B2Ru2Th(111) surface in Fddd; PBEsol; surface energy: 2.06 J m-2
ScSbS3 in R3m, (0001) surface; r²SCAN+rVV10 (remark: may be polar); surface energy: 0.21 J m-2
AsLa4S3 in I4/mmm; r²SCAN+rVV10; bulk modulus B: 83 GPa
CdMg2S3 in Cmc21; r²SCAN+rVV10; STH binding energy: 0.10 eV; separation between the STH level and the top of the valence band: 1.29 eV
CoNbRu(121) surface in Imma; r2SCAN; E_vac − EF: 4.24 eV
samarium selenite in P-1; r²SCAN+D4; enthalpy of formation: -2.07 eV/atom; vs experiment: Sm2(SeO3)3 (phase not stated): formation enthalpy -2827 kJ/mol (298.15 K, calorimetry)
pyrochlore calcium pyroniobate; r²SCAN+rVV10; bulk modulus B: 157 GPa
Ba4MgAg3 in Pmm2; r2SCAN; bulk modulus B: 20 GPa
delta-tantalum mononitride; r2SCAN; volume per atom: 10.6 Å3/atom; vs experiment: TaN (P6/mmm): volume 11.31 Å³/atom (diffraction)
ordered Mg0.5Zn0.5Se(010) surface in Pmn21; r²SCAN+rVV10; surface energy: 0.54 J m-2
AlLa3O6 in Cmc21; r2SCAN; bulk modulus B: 125 GPa
nickel(II) sulfate in Cmcm; r2SCAN; net magnetization: 0.00 μ_B/atom